DFT results

Formula, Symmetry, Case, Method, Remark, Result, observed
CGa2Ti6, "P4/mmm, tetragonal", -, DFT-HSE06, -, C33 216.0 GPa; C44 89.14 GPa; Poisson's ratio (Hill) 0.250; vL (polycrystal) 6.997 km s⁻¹; transverse sound velocity vt of the polycrystalline aggregate 4.042 km s⁻¹; Debye temperature derived from elastic moduli 541.6 K, -
Al2InN6Sc2Y, "Cm, monoclinic", [001]–[010] shear strain: +4.5%, DFT-PBEsol, -, static εr 43.4, -
SeTe2, "R3m, rhombohedral", ε_biax = -1% in the (0001) plane, r²SCAN+D3(BJ), -, mean atomic volume 30.4 Å^3/atom, -
Cu3GeS4, "I-42m, tetragonal", -, DFT-HSE06, -, formation energy from the elements -0.39 eV per atom, -
FrO2Pd, "Cmcm, orthorhombic", -, DFT-r2SCAN, without LO-TO splitting, maximum zone-center phonon frequency (no LO-TO splitting) 611 1/cm, -
Hg3PbTe5Zn, "R3m, rhombohedral", -, PBE0, -, calculated band-gap energy 1.34 eV, -
Cu2LaP2Sr, "P-3m1, trigonal", -, DFT-r2SCAN, -, density 5.649 g/cm3; mean nearest-neighbour (NN) spacing 2.612 Å; cell parameter a 4.056 Å; lattice constant c 8.572 Å; average of the 3 shortest interatomic distances from the Cu site 2.343 Å, -
AuCu2PdPt, "Cm, monoclinic", -, DFT-PBEsol, -, minimum optical phonon frequency ω_min at the Γ point (imaginary modes negative) 100.1 1/cm, -
Al2Mo5Ru, "P-4m2, tetragonal", -, DFT-PBEsol, -, B0 243 GPa, -
Ag3Pt, "Pm-3m, cubic", -, HSE12, -, calculated band-gap energy 0.00 eV, -
In4SSb4Zn, "R3m, rhombohedral", -, PET-OMat-S (machine-learned potential), without LO-TO splitting, maximum zone-center phonon frequency (no LO-TO splitting) 274 1/cm, -
wurtzite AlAs, P63mc, -, r²SCAN0, -, calculated minimum direct band gap 3.500 eV, "AlAs (zincblende, F-43m): smallest direct gap 2.95 eV (300 K)"
NiPtAg2O4, P2/m, +1.5% uniaxial strain along [010], DFT-HSE06, -, minimum optical phonon frequency ω_min at the Γ point (imaginary modes negative) 26.99 1/cm, -
Mg2Na2PSb, "P4mm, tetragonal", -, PET-MAD-S 1.6 (machine-learned potential), -, B0 25 GPa, -
CaAlNO, Pmc21, -, r²SCAN+D3(BJ)-ATM, without LO-TO splitting, maximum zone-center phonon frequency (no LO-TO splitting) 745 1/cm, -
GaMgPd, "P-6m2, hexagonal", -, HSE12, without LO-TO splitting, maximum zone-center phonon frequency (no LO-TO splitting) 240 1/cm, -
CsHg2RbS4Tl2, "P2, monoclinic", ε_biax = +0.5% in the (001) plane, DFT-HSE06, -, calculated minimum direct band gap 2.247 eV, -
CuSr, "R-3m, rhombohedral", "ε = -3% along [0001], all other strain components zero", DFT-r2SCAN, -, mean nearest-neighbour (NN) spacing 2.820 Å; minimum distance from Sr to its nearest neighbors 3.165 Å; longest Sr bond length in the first coordination shell 3.173 Å, -
S3Sr, "P-42_1m, tetragonal", -, DFT-PBEsol, -, direction-averaged hole mass mh (harmonic mean) 1.060 m₀; Hill shear modulus 29.67 GPa; Hill-averaged Young's modulus 73.21 GPa; C11 79.33 GPa; C12 44.55 GPa, -
Na3Se4Ta, "I-42m, tetragonal", external pressure of 1.5 GPa, DFT-r2SCAN, -, minimum optical phonon frequency ω_min at the Γ point (imaginary modes negative) 20.82 1/cm; mean high-frequency relative permittivity 3.728; directionally averaged long-wavelength refractive index 1.931; optical birefringence (extraordinary minus ordinary) -0.015, -
HgSSeZn, "P6_3mc, hexagonal", -, DFT-PBEsol, -, minimum optical phonon frequency ω_min at the Γ point (imaginary modes negative) 23.44 1/cm, -
Ru5Si, "P2/m, monoclinic", -, DFT-HSE06, -, mean atomic volume 13.2 Å^3/atom, -
NbW2, "Cmme, orthorhombic", -, BLYP, -, DOS within ~0.2 eV of EF 0.514 states/eV per atom, -
In3AlNSb3, Amm2, -, DFT-HSE06, -, calculated band-gap energy 0.00 eV, -
CdO4Zn3, "P-43m, cubic", keeping the MgZn3O4 lattice, DFT-r2SCAN, -, mean nearest-neighbour (NN) spacing 1.952 Å; average of the 4 shortest interatomic distances from the Cd site 2.115 Å, -
C2PbSi5, "Amm2, orthorhombic", -, DFT-HSE06, -, B0 104 GPa, -
Ca2Pt3Ru, "R-3m, rhombohedral", -, DFT-PBEsol, -, density 11.79 g/cm3; mean nearest-neighbour (NN) spacing 2.805 Å; cell parameter a 5.371 Å; lattice constant c 12.96 Å; average of the 6 shortest interatomic distances from the Ru site 2.658 Å, -
Sn, "Cmcm, orthorhombic", -, DFT-r2SCAN, -, mean atomic volume 38.1 Å^3/atom, Sn (I41/amd): volume 27.05 Å³/atom (diffraction)
CSi, "P4_2/mnm, tetragonal", -2% [100] uniaxial strain, Tersoff (force field), -, mean atomic volume 10.4 Å^3/atom, unstrained CSi (R3m): volume 10.35 Å³/atom (diffraction)
Pt5ZnAl2, Cmmm, -, DFT-PBEsol, -, electron-phonon resistivity at 300 K 19.9 μΩ·cm, -
BeO3Zn2, "Imm2, orthorhombic", -, PBEsol+D3(BJ), -, mean atomic volume 9.8 Å^3/atom, -
CN2TaTi2, "Cm, monoclinic", -, DFT-r2SCAN, -, mean atomic volume 10.4 Å^3/atom, -